We ran DFT-r2SCAN on InGaSeTe [Fmmm] (biaxially strained by +2.25% in the (001) plane, cell otherwise fixed) and found that its energy relative to the unstrained cell is 5.625 meV/atom and its mean in-plane stress, positive in tension is 1.407 GPa.

When LiCuVO4 (Imma) is measured, the volume is 10.29 Å³/atom (diffraction). When LiCuVO4 (lithium copper vanadate) [Imma] is calculated with DFT (LDA) (remark: doubtful: the cell isn't fully relaxed), the volume is 9 Å³ per atom.

When GaAl3N4 [Pm] ((010) biaxial strain, ε = -1%) is calculated with PBE+D4, the mean electron effective mass is 0.28 electron masses.

We ran DFT-PBEsol on TaNb3AsP3 [Cm] ((001) biaxial strain, ε = +2%) and found that its energy relative to the unstrained cell is 12.40 meV/atom and its mean in-plane stress, positive in tension is 6.281 GPa.

We ran DFT-PBEsol on Ta6HfC7 [Immm] and found that its volume is 11 Å³ per atom.

In the lab, ZrTiO4 (alloy, Pbcn) shows a band gap of 3.65 eV (diffuse reflectance at room temperature). When ZrTiO4 (zirconium titanate) [P4/mmm] is calculated with GW (G0W0@PBE), the calculated band gap is 2.7 eV.

We ran SCAN on rock-salt cesium bromide (at p = 1 GPa) and found that its volume is 45 Å³ per atom.

When Al3PAs2 [Imm2] (uniaxial [010] strain of -2%) is calculated with DFT-PBEsol, the volume is 22 Å³ per atom.

When Ge2SSe [Pmc21] is calculated with rVV10, the volume is 24 Å³ per atom.

We ran DFT-PBE on NaBiS2 (sodium bismuth sulfide) [R-3m] ((0001) biaxial strain, ε = +2.25%) and found that its volume is 25 Å³ per atom.

We ran DFT (LDA) on Tl2ClI [Amm2] (uniaxial [100] strain of -3%) and found that its volume is 31 Å³ per atom.

We ran DFT-r2SCAN on SnMgO2 [P4mm] (at p = 8 GPa) and found that its calculated smallest direct gap is 2.260 eV.

When MgCd2SeTe2 [P3m1] is calculated with PET-OMat-S (machine-learned potential), the lowest optical phonon at the zone centre (negative if imaginary) is 27.01 cm⁻¹.

We ran DFT (LDA) on InAl4Sb5 [R3m] and found that its calculated smallest direct gap is 0.887 eV.

When Li2F [P-3m1] (uniaxial [11-20] strain of -0.8%) is calculated with DFT-PBE (remark: doubtful), the density of states within about 0.2 eV of the Fermi level is 0.135 states/eV per atom.

We ran DFT-r2SCAN on double perovskite Ba2CaMoO6 and found that its formation energy is -3.0 eV per atom.